Computed values

| Crystal | Space group | Case | Functional | Remark | Result | experimental value |
|---|---|---|---|---|---|---|
| ZnCd₂Cl₆ | C2/m, No. 12 | 2D form, number of layers: 1 | PET-OMat-S+D3(BJ) (machine-learned potential) | - | heat of formation -1.29 eV per atom | - |
| Ru2Si | Pnma | - | MACE-MPA-0 (machine-learned potential) | - | heat of formation -0.40 eV per atom | - |
| Al₃PAs₂ (100) surface | I4̄m2, No. 119 | 4.0 Å thin film | PBEsol+D3(BJ) | - | CBM depth below vacuum 3.58 eV | - |
| GeSe₂ | I4̄2d, No. 122 | - | LAK | - | calculated minimum vertical band gap 2.283 eV | GeSe2 (P21/c): band gap 2.5 eV (crystalline) |
| GeSi₂N₄ (010) surface | P2₁/m, No. 11 | 5.9 Å thin film | DFT-PBEsol | - | valence band maximum below the vacuum level 6.24 eV | - |
| SnGa₂Cd₃O₈ | Cm, No. 8 | - | MACE-MPA-0 (machine-learned potential) | - | volume 13.4 Å³ per atom | - |
| Ga₄P₃As | P3m1, No. 156 | Ge atom occupying an As lattice site, 1 out of 4 | WC | doubtful: the moment doesn't fit the electron count, so bands are partly filled on this k-mesh | total magnetic moment per cell 0.553 μ_B; maximum local spin moment 0.054 μ_B | - |
| MoSTe | Cm, No. 8 | 2D form, 2 monolayers | HSE06@PBE | - | calculated band gap 1.35 eV | - |
| TaNbC2 | R-3m | V substituting for Nb, 1 in 7 | DFT-r2SCAN | - | a 3.153 Å; lattice constant c 15.45 Å; doped-site bond distance d_avg, averaged over the 6 nearest neighbours 2.215 Å; per-atom volume change ΔV/V0 -1.086 % | - |
| Ni2TlS2 | I4/mmm | (101) surface, 10.7 Å film | r2SCAN+rVV10 | - | workfunction 4.87 eV | - |
| Sc₃GaSeTe₅ | Pm, No. 6 | - | DFT-r2SCAN | - | calculated band gap 0.00 eV | - |
| Pb2SSe | R-3m | neutral Pb vacancy, 28-atom cell | HSEsol | - | calculated largest gap near EF 1.127 eV; calculated energy of the lowest unoccupied state relative to the highest occupied state 0.000 eV | undoped PbS0.5Se0.5 (alloy, Fm-3m): band gap 0.33 eV (300 K) |